Computed values

triclinic C5H6N2O5 [P-1], (001) biaxial strain, ε = -2.4% | r2SCAN+D3(BJ) | lattice parameter a: 5.658 Å | b-axis lattice constant: 6.466 Å | c lattice constant: 9.596 Å | crystal density: 1.847 g cm⁻³ | mean nearest-neighbour (NN) spacing: 1.112 Å | minimum first-shell coordination distance d_min of C: 1.078 Å [expt.: C5H6N2O5 (P-1): a = 5.899, b = 6.929, c = 9.592 Å (single crystal, 298 K, single-crystal X-ray diffraction, on the paper's own axes)]
tetragonal Ge2Sn3ZnO6 [P4mm], external pressure of 0.5 GPa | r2SCAN+rVV10 | lattice parameter a: 3.734 Å | c lattice constant: 13.29 Å | crystal density: 5.939 g cm⁻³ | mean nearest-neighbour (NN) spacing: 2.088 Å | minimum first-shell coordination distance d_min of Ge: 2.088 Å | d_max from Ge to its first coordination shell: 2.095 Å
monoclinic Zr3Hf5N8 [P2/m], (001) biaxial strain, ε = -1.5% | r2SCAN meta-GGA | lattice parameter a: 5.490 Å | b-axis lattice constant: 3.158 Å | c lattice constant: 10.78 Å | crystal density: 11.53 g cm⁻³ | mean nearest-neighbour (NN) spacing: 2.235 Å | minimum first-shell coordination distance d_min of Hf: 2.218 Å
orthorhombic PbAu2Ag [Cmc2_1], (100) biaxial strain, ε = -2.25% | GGA-PBEsol | lattice parameter a: 3.504 Å | b-axis lattice constant: 10.66 Å | c lattice constant: 8.652 Å | crystal density: 14.58 g cm⁻³ | mean nearest-neighbour (NN) spacing: 2.811 Å | minimum first-shell coordination distance d_min of Ag: 2.783 Å
triclinic C4N5Se3 [P-1], external pressure of 4.5 GPa | r2SCAN+D3(BJ) | lattice parameter a: 3.988 Å | b-axis lattice constant: 8.269 Å | c lattice constant: 9.696 Å | crystal density: 3.926 g cm⁻³ | mean nearest-neighbour (NN) spacing: 1.473 Å | avg. NN distance at the Se site (2 neighbors): 1.810 Å
hexagonal InCu6Pt [P-6m2] | r2SCAN meta-GGA | lattice parameter a: 5.307 Å | c lattice constant: 4.304 Å | crystal density: 10.93 g cm⁻³ | mean nearest-neighbour (NN) spacing: 2.585 Å | minimum first-shell coordination distance d_min of Cu: 2.519 Å | d_max from Cu to its first coordination shell: 2.788 Å
tetragonal MnGe4S5 [I4], FM | GGA-PBEsol | lattice parameter a: 8.366 Å | c lattice constant: 5.310 Å | crystal density: 4.519 g cm⁻³ | mean nearest-neighbour (NN) spacing: 2.548 Å
monoclinic SnGaInPt3La3 [Pm], (100) biaxial strain, ε = -4.5% | r2SCAN meta-GGA | lattice parameter a: 7.787 Å | b-axis lattice constant: 4.000 Å | c lattice constant: 7.252 Å | crystal density: 10.80 g cm⁻³ | mean nearest-neighbour (NN) spacing: 2.805 Å | minimum first-shell coordination distance d_min of In: 2.819 Å
tetragonal AlAuTeSe [P4mm] | r2SCAN meta-GGA | lattice parameter a: 3.957 Å | c lattice constant: 11.42 Å | crystal density: 7.993 g cm⁻³ | mean nearest-neighbour (NN) spacing: 2.661 Å | minimum first-shell coordination distance d_min of Au: 2.798 Å | d_max from Au to its first coordination shell: 3.158 Å
monoclinic AlWO4 [C2/m] | HSE06 hybrid DFT | lattice parameter a: 9.106 Å | b-axis lattice constant: 5.714 Å | c lattice constant: 4.556 Å | crystal density: 7.706 g cm⁻³ | mean nearest-neighbour (NN) spacing: 1.898 Å | interaxial angle β in the conventional cell: 92.36 ° [expt.: a = 9.069, b = 5.705, c = 4.541 Å (X-ray diffraction, on the paper's own axes), density 7.69 g/cm³ (single crystal)]
ThCr2Si2-type Rh2BaAs2, +1% strain applied along the [001] axis | r2SCAN meta-GGA | lattice parameter a: 4.042 Å | c lattice constant: 13.16 Å | crystal density: 7.612 g cm⁻³ | mean nearest-neighbour (NN) spacing: 2.646 Å | minimum first-shell coordination distance d_min of As: 2.448 Å | d_max from As to its first coordination shell: 2.448 Å [expt.: unstrained Rh2BaAs2 (tetragonal ThCr2Si2 type, I4/mmm): a = 4.053, c = 12.77 Å (single crystal X-ray diffraction)]
BaIrIn2 [Cmcm] | r2SCAN meta-GGA | lattice parameter a: 4.490 Å | c lattice constant: 8.054 Å | crystal density: 8.824 g cm⁻³ | mean nearest-neighbour (NN) spacing: 2.884 Å | minimum first-shell coordination distance d_min of Ir: 2.800 Å | d_max from Ir to its first coordination shell: 3.500 Å [expt.: a = 4.433, b = 11.513, c = 8.06 Å (diffraction, on the paper's own axes)]